Q: What does r²SCAN+rVV10 give for Ni4SrK2Ge4 (I4/mmm)?
A: The E_f is -0.3 eV per atom.

Q: What does HSE06 give for MoBi2O6 (Aea2)?
A: The E_f is -1.5 eV per atom.

Task: estimate the HSE06 result for Cd2GeSiN4 (Pc).
Answer: E_f -0.3 eV per atom

Task: estimate the r²SCAN+rVV10 result for WVBiO7 (P-1).
Answer: E_f -2.2 eV per atom

Q: What does r²SCANh give for WTa2Ga9Ca8CsSi6O42 (C2)?
A: The E_f is -2.8 eV per atom.

Q: What does r2SCAN give for Cd3C2O6 (R-3c)?
A: The E_f is -1.2 eV per atom.

Task: estimate the HSE06 result for Ba4Ge5Si3O20 (P1).
Answer: E_f -2.5 eV per atom

Task: estimate the r2SCAN result for Tc2TiN4 (Pnnm).
Answer: E_f -0.5 eV per atom

Task: estimate the r2SCAN result for InZr3 (Pmma).
Answer: E_f -0.3 eV per atom

Q: What does r2SCAN give for ReLiO4 (I41/acd)?
A: The E_f is -2.0 eV per atom.
In experiments on ReLiO4 (phase not stated), the formation enthalpy is -1060.4 kJ/mol (298.15 K).

Q: What does r²SCANh give for Cu2ZnSnS4 (I-42m)?
A: The E_f is -0.6 eV per atom.
Experiment gives Cu2ZnSnS4 (I-4) a formation enthalpy of -467.6 kJ/mol.

Q: What does r2SCAN give for HfAs2O5 (C2/c)?
A: The E_f is -2.2 eV per atom.

Task: estimate the r2SCAN result for Fe4ZrP12 (Im-3).
Answer: E_f -0.5 eV per atom

Task: estimate the r2SCAN result for ReB (P-3m1).
Answer: E_f -0.4 eV per atom

Q: What does r²SCAN+rVV10 give for AgBa2Li2AsTe2 (P3m1)?
A: The E_f is -1.3 eV per atom.

Task: estimate the optB86b-vdW result for BSCl (P3m1).
Answer: E_f -0.7 eV per atom

Q: What does r2SCAN give for Fe2W4O11Te2 (Cmmm)?
A: The E_f is -1.8 eV per atom.

Task: estimate the PBEsol result for W2Ta6TlSi8N20 (P-6m2).
Answer: E_f -1.1 eV per atom

Task: estimate the r2SCAN result for Co2Hf3Si3 (Cmcm).
Answer: E_f -0.8 eV per atom

Task: estimate the r2SCAN result for C49 TiSi2 (Cmcm).
Answer: E_f -0.5 eV per atom
In experiments on TiSi2 (Fddd), the formation enthalpy is -171 kJ/mol (solute-solvent drop calorimetry).

Task: estimate the r2SCAN result for Zn2Mg2Ba2B3As4N3 (P321).
Answer: E_f -1.1 eV per atom

Task: estimate the r²SCAN+rVV10 result for Sn2ZnCdN4 (I-4).
Answer: E_f 0.0 eV per atom

Task: estimate the r2SCAN result for Ba5Nb3O13 (P-3).
Answer: E_f -3.1 eV per atom

Q: What does r2SCAN give for ScSi2 (Cmcm)?
A: The E_f is -0.5 eV per atom.